{"compound": "cubic CNb", "space_group": "F-43m, no. 216", "measured": "CNb (B1, Fm-3m): shear modulus = 188 GPa (300 K); CNb (Fm-3m): Young's modulus = 580 GPa", "method": "DFT-PBEsol", "density of states within about 0.2 eV of the Fermi level [states/eV per atom]": 0.495, "mean Fermi velocity [10⁵ m/s]": 5.382, "shear modulus (Hill average) [GPa]": 67.41, "Young's modulus (Hill average) [GPa]": 183.4, "elastic constant C11 [GPa]": 297.2, "elastic constant C12 [GPa]": 179.1}
{"compound": "tetragonal CCrInN", "space_group": "P4/mmm, no. 123", "method": "DFT-PBE", "density [g/cm³]": 6.877, "mean distance to the nearest neighbour [Å]": 2.256, "lattice constant a [Å]": 3.191, "lattice constant c [Å]": 4.574, "mean distance from the Cr site to its 6 nearest neighbours [Å]": 2.266}
{"compound": "melilite-type Ba2Ge2MgO7", "method": "DFT (LDA)", "hole mass (harmonic mean over directions) [m_e]": 7.515}
{"compound": "monoclinic GeSi3TaTi3", "space_group": "Pm, no. 6", "method": "DFT-PBE", "density [g/cm³]": 6.514, "mean distance to the nearest neighbour [Å]": 2.504, "lattice constant a [Å]": 5.057, "lattice constant b [Å]": 3.646, "lattice constant c [Å]": 7.104, "β of the conventional cell [°]": 110.5}
{"compound": "tetragonal F2N2Sr2Zr", "space_group": "I4/mmm, no. 139", "system": "under 10 GPa", "method": "SevenNet-l3i5 (machine-learned potential)", "volume [Å³ per atom]": 15.7}
{"compound": "SnSeO5", "space_group": "Pnma", "system": "on the lattice of SnSO5", "method": "DFT-HSE06", "calculated smallest direct gap [eV]": 1.630}
{"compound": "tetragonal Fe", "space_group": "I4/mmm, no. 139", "measured": "Fe (Im-3m): volume = 11.73 Å³/atom (diffraction)", "method": "DFT (LDA)", "remark": "doubtful", "volume [Å³ per atom]": 9.7}
{"compound": "monoclinic BiSbSeTe2", "space_group": "P2_1/m, no. 11", "system": "+1.2% [100] uniaxial strain", "method": "PBE+D3(BJ)", "calculated band gap [eV]": 0.00}
{"compound": "antiperovskite Ca3OPb", "space_group": "Pm-3m, no. 221", "method": "DFT-PBE", "remark": "without LO-TO splitting", "highest zone-center phonon [cm⁻¹]": 268}
{"compound": "orthorhombic ordered GaP0.75Sb0.25", "space_group": "Amm2, no. 38", "method": "DFT (LDA)", "calculated band gap [eV]": 0.00}
{"compound": "B1 GaN", "measured": "bulk modulus = 208 GPa (rock salt, high-pressure phase, bulk sample, high-pressure X-ray diffraction)", "method": "WC", "bulk modulus [GPa]": 240}
{"compound": "monoclinic ordered MnS0.5Se0.5", "space_group": "C2/m, no. 12", "method": "DFT-PBEsol", "calculated band gap [eV]": 0.26}
{"compound": "WS2", "system": "sheet", "method": "MACE-MPA-0+D3(BJ) (machine-learned potential)", "lowest optical phonon at the zone centre (negative if imaginary) [cm⁻¹]": 267.6}
{"compound": "In5AlP6", "space_group": "Pm", "method": "DFT-PBE", "formation energy [eV per atom]": -0.29}
{"compound": "Zr3Fe4Sb2", "space_group": "P-62m", "system": "+4.5% uniaxial strain along [11-20]", "method": "DFT-PBE", "energy relative to the unstrained cell [meV/atom]": 14.03, "uniaxial stress, positive in tension [GPa]": 5.508}
{"compound": "monoclinic AlCu2InO4", "space_group": "P2/m, no. 10", "method": "LAK", "hole mass (harmonic mean over directions) [m_e]": 1.260}
{"compound": "tetragonal O6RuSnSr2", "space_group": "I4/m, no. 87", "method": "DFT-r2SCAN", "largest spin moment on one atom [μB]": 1.499}
{"compound": "trigonal Au2CuSn", "space_group": "P3m1, no. 156", "method": "PET-OMat-S (machine-learned potential)", "elastic constant C11 [GPa]": 85.12, "elastic constant C12 [GPa]": 86.10, "elastic constant C13 [GPa]": 87.91, "elastic constant C33 [GPa]": 154.0, "elastic constant C44 [GPa]": 20.71}
{"compound": "cotunnite HfO2", "measured": "HfO2 (monoclinic, P21/c): band gap = 5.8 eV", "method": "HSE06@PBE", "calculated band gap [eV]": 5.16}
{"compound": "monoclinic O3Rb2Te", "space_group": "C2/m, no. 12", "system": "+1% (010) biaxial strain", "method": "HSE06@PBE", "calculated band gap [eV]": 4.85}
{"compound": "rhombohedral I3Li2", "space_group": "R-3c, no. 167", "method": "DFT-PBEsol", "lattice constant a [Å]": 7.411, "lattice constant c [Å]": 18.15, "density [g/cm³]": 4.554, "mean distance to the nearest neighbour [Å]": 2.834}
{"compound": "rhombohedral AlSbSe2Te", "space_group": "R3m, no. 160", "method": "PET-OMAD-S+D3(BJ) (machine-learned potential)", "formation energy [eV per atom]": -0.36}
{"compound": "tetragonal Se5TaV", "space_group": "I4mm, no. 107", "system": "under 4 GPa", "method": "vdW-DF-cx", "density of states within about 0.2 eV of the Fermi level [states/eV per atom]": 0.619}
{"compound": "tetragonal AlNV", "space_group": "P4/nmm, no. 129", "method": "PET-MAD-S 1.6 (machine-learned potential)", "lowest optical phonon at the zone centre (negative if imaginary) [cm⁻¹]": 95.05}
{"compound": "hexagonal AlTi", "space_group": "P-6m2, no. 187", "system": "-2% (0001) biaxial strain", "method": "DFT (LDA)", "lowest optical phonon at the zone centre (negative if imaginary) [cm⁻¹]": 186.1}
{"compound": "monoclinic Co5Ni", "space_group": "P2/m, no. 10", "system": "+1.5% (001) biaxial strain", "method": "CHGNet 0.3.0 (machine-learned potential)", "energy relative to the unstrained cell [meV/atom]": 3.986, "mean in-plane stress, positive in tension [GPa]": 4.051}
{"compound": "SSe5Ti3", "system": "two-dimensional (2D) nanosheet", "method": "DFT-PBE", "mean distance to the nearest neighbour [Å]": 2.521, "height between the outermost atoms [Å]": 3.347, "lattice constant a [Å]": 3.472, "lattice constant b [Å]": 18.00, "mean distance from the Ti site to its 6 nearest neighbours [Å]": 2.564}
{"compound": "NaYAsBr", "space_group": "R3m", "system": "at 6 GPa", "method": "PET-OMAD-S (machine-learned potential)", "lowest optical phonon at the zone centre (negative if imaginary) [cm⁻¹]": 107.5}
{"compound": "hexagonal ordered AlSe0.5S0.5", "space_group": "P-6m2, no. 187", "method": "PBE+D3(BJ)", "lowest optical phonon at the zone centre (negative if imaginary) [cm⁻¹]": 25.53}
{"compound": "1T-PtSe2", "space_group": "P-3m1", "system": "+1.5% biaxial strain in the (0001) plane", "method": "PBE+D3(BJ)", "strain normal to the (0001) plane [%]": -1.980}
{"compound": "Na3Ag3CoO4", "space_group": "P63mc", "method": "PBE+U", "formation energy [eV per atom]": -0.87}
{"compound": "tetragonal BiMg2Rb2Sb", "space_group": "P4mm, no. 99", "system": "-1% [001] uniaxial strain", "method": "DFT-PBE", "lattice constant a [Å]": 4.974, "lattice constant c [Å]": 8.649, "density [g/cm³]": 4.269, "mean distance to the nearest neighbour [Å]": 3.244, "shortest distance from Sb to its first shell of neighbours [Å]": 2.971, "longest distance from Sb to its first shell of neighbours [Å]": 2.971}